## Cu₄TiTe₄ (space group No. 215)
DD-r2SCANH with spin-orbit coupling results
calculated band gap: 1.5 eV

## Zr₃InC (space group No. 221)
DFT-r2SCAN results
calculated band gap: 0.0 eV

## kravtsovite (PdAg₂S)
DFT-HSE06 results
calculated band gap: 0.0 eV

## SrAu₂Si₂ (space group No. 139)
DFT-PBEsol results
calculated band gap: 0.0 eV

## SbPO₄ (antimony(III) phosphate) (space group No. 8)
DFT-HSE06 results
calculated band gap: 5.1 eV

## ZnNH (zinc imide) (space group No. 29)
DFT-HSE06 results
calculated band gap: 1.9 eV

## BaSrS₂ (space group No. 166)
DD-r2SCANH with spin-orbit coupling results
calculated band gap: 4.0 eV

## Li2GeO3 (space group P61)
evGW0 results
calculated band gap: 7.0 eV
lab value: Li2GeO3 (phase not stated): optical gap = 6.0 eV (approximate value, photoluminescence)

## HgTaS2 (space group P-6m2)
DFT-HSE06 results
calculated band gap: 0.0 eV

## TlTaBr5Cl3 (space group P1)
r2SCAN+rVV10 results
calculated band gap: 2.0 eV

## KCdGeAs₂ (space group No. 2)
DD-RSH-CAM with spin-orbit coupling results
calculated band gap: 1.5 eV

## rock-salt lithium fluoride
DFT-HSE06 results
calculated band gap: 11.7 eV
lab value: band gap = 13.7 eV (single crystal, direct)

## fresnoite (Ba₂TiSi₂O₈)
DFT-r2SCAN results
calculated band gap: 4.4 eV

## Y₆Cu₅Si₇ (space group No. 189)
DFT-PBEsol results
calculated band gap: 0.0 eV

## Na2CrSe2 (space group Ibam)
DFT-HSE06 results
calculated band gap: 1.9 eV

## NaSnAs (space group P63mc)
GW (G0W0@r2SCAN) results
calculated band gap: 1.0 eV
lab value: band gap = 0.65 eV (powder, diffuse reflectance)

## Co₂AsTe₂ (space group No. 194)
r2SCAN+rVV10 results
calculated band gap: 0.0 eV

## BrF3 (space group Cmc21)
DFT-HSE06 results
calculated band gap: 4.1 eV

## SiPCl (space group No. 31)
r2SCAN+rVV10 results
calculated band gap: 2.6 eV

## LiAg₃Te₄ (space group No. 62)
DFT-HSE06 results
calculated band gap: 1.0 eV

## CsRb(N₃)₂ (space group No. 124)
DFT-HSE06 results
calculated band gap: 5.5 eV

## SrCd₂P₂ (space group No. 164)
an optimally tuned hybrid with spin-orbit coupling results
calculated band gap: 1.4 eV
lab value: band gap = 1.29 eV (a direct gap, at 298 K, by photoluminescence, on a powder)

## HgNbS₂ (space group No. 187)
DFT-r2SCAN results
calculated band gap: 0.0 eV

## Fe3SiH (space group Pm-3m)
DFT-r2SCAN results
calculated band gap: 0.0 eV